First-principles data

Na1 O3 [No. 59] by r2SCAN+rVV10 → volume 13 Å3/atom; vs lab value: Na1 O3 (Imm2): volume 13.33 Å³/atom (diffraction)
Ga1 La1 Pd2 [No. 62] by r2SCAN → ΔHf -0.9 eV/atom
Ba1 Cl6 Pt1 [No. 2], treated as non-magnetic by r2SCAN+rVV10 → volume 26 Å3/atom
CoRh9 [C2/m] by PBE → volume 14 Å3/atom
Ba1 Cl6 Cu2 [No. 4] by r2SCAN+rVV10 → max. atomic moment 0.58 μ_B, net magnetization 0.00 T, lowest energy among non-FM spin configurations, referenced to FM -2 meV per magnetic atom
PbBi2O4Br2 [Ccce] by r2SCAN+rVV10 → layer exfoliation energy 19.0 meV/Å²
Cu1 K1 Pt1 S3 [No. 63] by PBE → total magnetic moment per atom 0.0 μ_B/atom
I1 N1 Th1 [No. 129] by r2SCAN+D4 → mass per unit volume 7.80 g/cm³, ΔE vs. competing phases -368 meV atom⁻¹
ordered Mg0.8Cd0.2S [No. 166] by HSEsol → volume 18 Å3/atom
Na2S4O6·2H2O [No. 5] by an optimally tuned hybrid → calculated bandgap energy 6.5 eV
K4Sb2Br3Cl9 [P1] by HSEsol → calculated bandgap energy 1.0 eV
Al1 Ba1 H1 Pb1 [No. 156] by HSE06 → ΔHf -0.5 eV/atom
Cl2 Cs2 Mn1 O6 V2 [No. 35] by r2SCAN+U → mass per unit volume 3.56 g/cm³, ΔE vs. competing phases 4 meV atom⁻¹
O2 Sn1 [No. 164] by r2SCAN+rVV10 → calculated energy gap of a single layer in vacuum 3.46 eV
B2 Pr1 Ru2 [No. 70] by PBE (remark: 4f levels left out) → calculated bandgap energy 0.0 eV
Bi1 Cd1 Cl1 O2 [No. 11] by r2SCAN+D4 → volume 19 Å3/atom; vs lab value: volume 18.65 Å³/atom (293 K, diffraction)
Cd2Sb2O7 [Fd-3m] by DD-r2SCANH with spin-orbit coupling → difference between the lowest direct and fundamental band gaps (E_dir − Eg) in DD-r2SCANH 0.09 eV
H6 Mg1 Ni2 Ti1 [No. 38] by r2SCAN → ΔHf -0.3 eV/atom
CsSc2InSe4 [R-3m] by HSE06 → calculated lowest direct bandgap 2.00 eV
C6 Ca4 Li1 N3 [No. 160] by r2SCAN → total magnetic moment per atom 0.0 μ_B/atom
GdZn3P3 [P63/mmc] by r2SCAN+rVV10 → ΔHf -0.7 eV/atom
Co1 Nb2 S4 [No. 7] by r2SCAN+rVV10 → mass per unit volume 4.93 g/cm³, cohesive energy of the solid 5.52 eV/atom, total DOS at the Fermi energy 0.207 per eV per atom
Ag3 Li1 O4 V1 [No. 12] by HSE06 → calculated lowest direct bandgap 2.24 eV
Hf4 Lu2 O11 [No. 8] by r2SCAN → mass per unit volume 10.24 g/cm³, ΔE vs. competing phases 5 meV atom⁻¹, cohesive energy of the solid 7.67 eV/atom